DFT results

Pd7Li in Fm-3m, on the lattice of Pd7Ni | HSE06 hybrid DFT | lowest zone-centre optic mode frequency (negative when imaginary) 94.66 1/cm
VIrCo in P63/mmc | SG4 | elastic stiffness coefficient c33 595.7 GPa | elastic stiffness coefficient c44 136.4 GPa | Poisson's ratio (Voigt–Reuss–Hill average) 0.277 | longitudinal wave velocity of the polycrystalline aggregate 6.153 km s⁻¹ | shear sound speed (polycrystalline) 3.420 km s⁻¹ | θD^el 492.9 K
Ag2ScInS4 in I-4 | HSE06 hybrid DFT | E_f -0.93 eV/atom
RuRhPtAl3 in Amm2 | r2SCAN meta-GGA | volume per atom 13.5 Å^3/atom
Zn4SSe2Te in Amm2 | M05-2X | theoretical band gap 4.16 eV
B2 RuAl, -4.5% uniaxial strain along [111] | r2SCAN+rVV10 | electronic DOS in a window of about ±0.2 eV centered on the Fermi energy 0.712 states/eV per atom | ⟨vF⟩ 6.011 10⁵ m/s | direction-averaged Drude plasma frequency 8.173 eV | ħω_p,ab 8.108 eV | intraband plasma frequency ωp (E ∥ c) 8.300 eV | direction-averaged ρλ 5.536 10⁻¹⁶ Ω m²
Ni2CuAl3 in P-3m1 | r2SCAN meta-GGA | electronic DOS in a window of about ±0.2 eV centered on the Fermi energy 0.251 states/eV per atom
RbAuF6 in R-3 | BEEF-vdW (remark: without LO-TO splitting) | highest optical phonon frequency at Γ 572 1/cm
SrGaN in P4/nmm, -3% uniaxial strain along [100], other dimensions held | rev-vdW-DF2 | electronic DOS in a window of about ±0.2 eV centered on the Fermi energy 0.174 states/eV per atom | E(ε) − E(0) 5.955 meV per atom | uniaxial tensile stress (negative in compression) -3.434 GPa
Rb2TlPO4 in Imm2, on the lattice of K2TlPO4 | mTASK | theoretical band gap 6.09 eV
Sc2CaSnO6 in R3 | HSE06 hybrid DFT | theoretical band gap 5.34 eV
CuAuGaBO4 in I-4 | PBEsol+D3(BJ) (remark: doubtful: it includes the strain energy of another functional's geometry) | E_f -1.17 eV/atom
Ti5WZn2 in I4/mmm | rev-vdW-DF2 | theoretical band gap 0.00 eV
Sc4In3N7 in R3m, -1.5% uniaxial strain along [0001] | r2SCAN meta-GGA (remark: without LO-TO splitting) | highest optical phonon frequency at Γ 649 1/cm
ZnSiAs2 in R3m | HSE06 hybrid DFT | theoretical band gap 0.00 eV [experiment: ZnSiAs2 (I-42d): band gap 1.7 eV]
NiGeO3 in R-3 | HSE06 hybrid DFT | largest atomic spin magnetic moment 1.746 μB
LuZn3InO6 in R3m | SevenNet-l3i5+D3(BJ) (machine-learned potential) | volume per atom 13.2 Å^3/atom
V4AlC2P in P-6m2 | PET-OMAD-S (machine-learned potential) (remark: without LO-TO splitting) | highest optical phonon frequency at Γ 694 1/cm
BaSr2Mg in Fm-3m | r2SCAN meta-GGA | conduction-electron mean free path at 300 K 9.299 nm
SiBr4 in I-42m | r2SCAN+rVV10 | theoretical minimum direct energy gap 4.687 eV
ordered Si0.5Ge0.125Sn0.375 in P-43m | BLYP | electronic DOS in a window of about ±0.2 eV centered on the Fermi energy 0.037 states/eV per atom | Hill-averaged shear modulus GH 37.09 GPa | VRH Young's modulus 87.35 GPa | elastic stiffness coefficient c11 82.57 GPa | elastic stiffness coefficient c12 26.41 GPa | elastic stiffness coefficient c44 44.69 GPa
KYF4 in P4/mmm | DFT-LDA | E_f -3.97 eV/atom
KGaH2 in Cmcm | SG4 | bulk modulus B0 20 GPa
Co3ZnAl2 in P4/mmm | HSE12 | elastic stiffness coefficient c33 327.7 GPa | elastic stiffness coefficient c44 156.5 GPa | Poisson's ratio (Voigt–Reuss–Hill average) 0.215 | longitudinal wave velocity of the polycrystalline aggregate 7.153 km s⁻¹ | shear sound speed (polycrystalline) 4.309 km s⁻¹ | θD^el 634.8 K